DFT results

Ru₂AlO₄ [No. 227] by r2SCAN meta-GGA => density of states within about 0.4 eV of the Fermi level 0.411 states/eV per atom, spin polarisation near the Fermi level -67.63 %, largest spin moment on one atom 0.467 μB
rock-salt AgF by r²SCAN+D4 => volume 15 Å³ per atom [lab value: volume = 14.89 Å³/atom (diffraction)]
Sn₄Ge₃Si₅ [No. 8], biaxial ε∥ = +1%, (010) plane by DFT-LDA => volume 27 Å³ per atom
LiAlSi₂N₄ [No. 82] by PBE+D3(BJ) => mean electron mass 0.41 electron masses
Ta₃Mo₃N₄ [No. 99], +2.25% shear, axes [001] and [110] by DFT (PBEsol) => density of states within about 0.2 eV of the Fermi level 0.314 states/eV per atom, energy relative to the unstrained cell 2.569 meV/atom, shear stress 3.204 GPa
TiTaC₂ [No. 166], with the lattice vectors of ScTaC₂ by WC => density of states within about 0.2 eV of the Fermi level 0.331 states/eV per atom, mean Fermi velocity 6.277 10⁵ m/s
Mn₂Co₅Pt [No. 123] by DFT (PBEsol) => energy of formation 0.1 eV per atom
InGa₃Al₂P₂As₄ [No. 1], P1-ordered, unlike-pair fraction 43% by HSE06 hybrid DFT (remark: doubtful: it includes the strain energy of another functional's geometry) => energy relative to the P1 order with 50% unlike pairs 4.470 meV/atom
Hf₂ZrS₅Se, isolated sheet by WC => electron affinity 5.3 eV
RuNiAl₂ [No. 99] by DFT (PBE) => lattice constant a 2.999 Å, lattice constant c 17.20 Å, density 6.880 g/cm³, mean distance to the nearest neighbour 2.543 Å, shortest distance from Ru to its first shell of neighbours 2.538 Å, longest distance from Ru to its first shell of neighbours 3.052 Å
Mg₂CuZnO₄ [No. 160] by DFT (PBE) => energy of formation -1.7 eV per atom
PbZrO₃ [No. 38], +1% axial strain in the [010] direction by DFT (PBEsol) => theoretical band gap 2.5 eV
KAgBr2 [P-3m1] by r2SCAN meta-GGA => density 4.342 g/cm³, mean distance to the nearest neighbour 3.013 Å, lattice constant a 4.292 Å, lattice constant c 7.354 Å, mean distance from the Br site to its 6 nearest neighbours 3.093 Å
SrCaPt₃O₈ [No. 160] by MACE-MPA-0 (machine-learned potential) => shear modulus (Hill average) 37.01 GPa, Young's modulus (Hill average) 100.0 GPa, elastic constant C11 206.4 GPa, elastic constant C12 110.7 GPa, elastic constant C13 72.27 GPa, elastic constant C33 131.5 GPa
PbSnSe₂ [No. 166], +2.4% axial strain in the [11-20] direction by HSE03+SOC => theoretical band gap 0.0 eV
AuCu₂Sn [No. 38] by r²SCAN+rVV10 (remark: doubtful: it includes the strain energy of another functional's geometry) => energy of formation 0.0 eV per atom
V10Sn3Si3 [P-62m], on the lattice of V10Ge3Si3 by r2SCAN meta-GGA => density of states within about 0.4 eV of the Fermi level 0.697 states/eV per atom
Sr₂BiTaO₆ [No. 25], with the lattice vectors of Ba₂BiTaO₆ by DFT (PBE) (remark: doubtful) => mean electron mass 1.38 electron masses
HfZrSn₂O₈ [No. 12] by MACE-MPA-0 (machine-learned potential) => shear modulus (Hill average) 89.09 GPa, Young's modulus (Hill average) 230.3 GPa
Ni₃Zn [No. 221] by DFT (PBE) => density of states within about 0.2 eV of the Fermi level 1.031 states/eV per atom, spin polarisation near the Fermi level -44.17 %, largest spin moment on one atom 0.442 μB
TiGe [F-43m] by PBEsol+SOC => theoretical smallest direct gap 0.171 eV
Ga₅AlAs₆ [No. 156], with the lattice vectors of Ga₅AlP₆ by HSE06@PBE => theoretical band gap 1.7 eV
Pt₂AuAg [No. 12] by WC => theoretical band gap 0.0 eV
Hg2HfSe4 [I-4] by PET-OMAD-S (machine-learned potential) => volume 28 Å³ per atom
TaNbC2 [R-3m], +3.6% biaxial strain in the (0001) plane, other dimensions held by DFT (PBE) => density of states within about 0.2 eV of the Fermi level 0.361 states/eV per atom, mean Fermi velocity 6.963 10⁵ m/s, energy relative to the unstrained cell 62.60 meV/atom, mean in-plane stress, positive in tension 22.61 GPa
Co₃Ag₃Al₂ [No. 69] by MACE-MPA-0 (machine-learned potential) (remark: without LO-TO splitting) => top optical phonon 295 cm⁻¹
Sn₂Si₂CGe₃ [No. 160], biaxial ε∥ = -3%, (0001) plane by DFT (PBEsol) => lattice constant a 3.793 Å, lattice constant c 39.46 Å, density 5.306 g/cm³, mean distance to the nearest neighbour 2.271 Å, shortest distance from Ge to its first shell of neighbours 2.348 Å, longest distance from Ge to its first shell of neighbours 2.625 Å
Co₅Pd [No. 155], -3% axial strain in the [1-100] direction by BLYP => net moment 1.4 μB per atom
NiSi3P4 [I-42m], +3% uniaxial strain along [110] by DFT-LDA => volume 17 Å³ per atom [lab value: unstrained NiSi3P4 (I-42m): volume = 17.22 Å³/atom (diffraction)]
A15 Ta₃Au [No. 223], biaxial ε∥ = +3%, (110) plane by EAM (force field) => energy relative to the unstrained cell 21.60 meV/atom, mean in-plane stress, positive in tension 6.034 GPa
TiBiFe₂O₆ [No. 146], under biaxial strain of -3% in the (11-20) plane, other dimensions fixed by DFT (PBEsol) => mean distance to the nearest neighbour 1.959 Å, shortest distance from Ti to its first shell of neighbours 1.919 Å, longest distance from Ti to its first shell of neighbours 2.027 Å
TaCo12Ga3 [P4/mmm] by DFT (PBE) => largest spin moment on one atom 1.500 μB